DFT results

With LDA (VWN), we obtain for Ga$_2$AlP$_3$ [P3m1] a theoretical band gap of 1.4 eV.
Calculations on cubic BaSnO3 [Pm-3m] (at 5 GPa) with GGA-PBEsol yield an electron band mass of 0.18 m0. Measurements on BaSnO3 (cubic perovskite, Pm-3m) find an electron mass of 0.19 m_e (film, 1.6e+19 carriers per cm³, n-type doped).
Calculations on LiHgAs [F$\bar{4}$3m] with PBEsol+D3 yield a lowest Γ-point phonon frequency excluding acoustic modes (imaginary reported as negative) of 142.4 1/cm.
With GGA-PBEsol, we obtain for ScInN2 [P-4m2] (-1.2% uniaxial strain along [001]) an energy difference ΔE with respect to the unstrained lattice of 0.464 meV/atom and a uniaxial tensile stress (negative in compression) of -0.756 GPa.
With PET-OMAD-S (machine-learned potential), we obtain for TiTaW2 [P4/mmm] a compression modulus of 206 GPa.
Calculations on SrAl$_2$Si$_2$ [P$\bar{3}$m1] with r²SCAN yield a cell volume per atom of 23 Å3/atom.
Calculations on NaZnAs [P4/nmm] with GGA-PBEsol yield a G$_{Hill}$ of 23.58 GPa, a modulus of elasticity (Hill average) of 59.74 GPa, a stiffness matrix element C11 of 101.4 GPa, a stiffness matrix element C12 of 15.63 GPa and a stiffness matrix element C13 of 21.71 GPa.
Calculations on cubic cadmium selenide [F$\bar{4}$3m] with GGA-PBEsol yield a cell volume per atom of 28 Å3/atom. In the lab, CdSe (P63mc) shows a volume of 28.05 Å³/atom (diffraction).
With GGA-PBEsol, we obtain for TiWCo6 [P-6m2] a cell volume per atom of 11 Å3/atom.
With SevenNet-l3i5 (machine-learned potential), we obtain for hexagonal NiSe [P63/mmc] a lowest Γ-point phonon frequency excluding acoustic modes (imaginary reported as negative) of 72.97 1/cm.
Calculations on ordered Rb$_{0.75}$K$_{0.25}$F [Pm$\bar{3}$m] with GGA-PBEsol yield a volumetric mass density of 3.628 g/cm3, a mean NN distance of 2.770 Å, a length of lattice vector a of 5.540 Å, an average distance d$_{avg}$ from K to the 6 nearest atoms of 2.770 Å and an average distance d$_{avg}$ from Rb to the 6 nearest atoms of 2.770 Å.
Calculations on α-cesium chloride (at 4.5 GPa) with GGA-PBEsol yield a cell volume per atom of 29 Å3/atom. Experiment gives CsCl (Pm-3m) at ambient pressure a volume of 34.84 Å³/atom (diffraction).
Calculations on calcium hydride [Fm$\bar{3}$m] with PET-OMAD-S (machine-learned potential) (remark: without LO-TO splitting) yield a highest Γ-point phonon frequency of 957 1/cm.
Calculations on iridium disulfide [P4$_2$/mnm] with SCAN yield a near-Fermi-level density of states (DOS, window half-width ≈ 0.2 eV) of 0.803 states/eV per atom.
Calculations on AlBN$_2$ [P$\bar{4}$m2] with GGA-PBEsol yield an electron band mass of 0.41 m0.
With GGA-PBEsol, we obtain for CsCl-type TaW a volumetric mass density of 18.34 g/cm3, a mean NN distance of 2.779 Å, a length of lattice vector a of 3.209 Å and a mean distance between the tungsten site and the 8 closest atoms of 2.779 Å.
With PET-OMAD-S (machine-learned potential), we obtain for RhAl$_3$ [P$\bar{6}$m2] (remark: without LO-TO splitting) a highest Γ-point phonon frequency of 348 1/cm.
With MACE-MPA-0 (machine-learned potential), we obtain for RuCuTi$_2$ [P4/mmm] a lowest Γ-point phonon frequency excluding acoustic modes (imaginary reported as negative) of 125.5 1/cm.
Calculations on c-boron phosphide (-0.5% uniaxial strain along [111]) with PBE+D3(BJ) yield an energy difference ΔE with respect to the unstrained lattice of 0.403 meV/atom and a uniaxial tensile stress (negative in compression) of -2.143 GPa.
With EAM (force field), we obtain for AgMo3 [P4/mmm] (remark: doubtful: it relaxed to a cell whose proportions differ from the given one's by over 8%) a G$_{Hill}$ of 94.09 GPa, a modulus of elasticity (Hill average) of 245.5 GPa, a stiffness matrix element C11 of 349.5 GPa, a stiffness matrix element C12 of 151.6 GPa, a stiffness matrix element C13 of 155.3 GPa and a stiffness matrix element C33 of 274.7 GPa.
With vdW-DF-cx, we obtain for AuAgCd$_2$ [Fm$\bar{3}$m] a stiffness matrix element C44 of 66.11 GPa and a Poisson's ratio from the Hill-averaged bulk and shear moduli of 0.388.
Calculations on lanthanum aluminum germanide [I4$_1$md] (+3.6% biaxial strain in the (001) plane) with revPBE+D3(BJ) yield a near-Fermi-level density of states (DOS, window half-width ≈ 0.2 eV) of 0.265 states/eV per atom, an energy difference ΔE with respect to the unstrained lattice of 23.70 meV/atom and an average in-plane stress (tensile positive) of 4.189 GPa.
With GGA-PBEsol, we obtain for VNbCB [P3m1] an electron-phonon resistivity at 300 K of 13 μΩ cm.
Calculations on MgCdZnS$_3$ [P3m1] with GGA-PBEsol yield an electron band mass of 0.18 m0.
Calculations on gamma-VH2 [Fm-3m] with r²SCAN yield a cell volume per atom of 6 Å3/atom. Experimentally, VH2 (Fm-3m) has a volume of 6.49 Å³/atom (diffraction).
With GGA-PBEsol, we obtain for α-Zr$_2$N$_2$S (at 4 GPa) (remark: without LO-TO splitting) a highest Γ-point phonon frequency of 610 1/cm.
With PET-OMAD-S (machine-learned potential), we obtain for Ga$_4$PN$_3$ [P$\bar{4}$3m] a cell volume per atom of 13 Å3/atom.
With r²SCAN, we obtain for TiRuCN [P3m1] (on the lattice of TiHfCN) an in-plane ρ$_0$ × λ (⊥ c) of 10.51 10⁻¹⁶ Ω m² and a ρλ along the c-axis of 14.99 10⁻¹⁶ Ω m².
With PBE0@PBE, we obtain for CdMg$_2$S$_3$ [I$\bar{4}$m2] a theoretical lowest direct bandgap of 4.187 eV.
With r²SCAN, we obtain for Al [Fm-3m] a cell volume per atom of 16 Å3/atom. In the lab, it shows a volume of 16.60 Å³/atom (diffraction).
Calculations on HfSTe [F$\bar{4}$3m] with GGA-PBEsol yield a G$_{Hill}$ of 19.46 GPa, a modulus of elasticity (Hill average) of 50.22 GPa, a stiffness matrix element C11 of 62.46 GPa, a stiffness matrix element C12 of 28.69 GPa, a stiffness matrix element C44 of 21.40 GPa and a Poisson's ratio from the Hill-averaged bulk and shear moduli of 0.290.
With MACE-MPA-0 (machine-learned potential), we obtain for rhodium dioxide [P4$_2$/mnm] a cell volume per atom of 11 Å3/atom.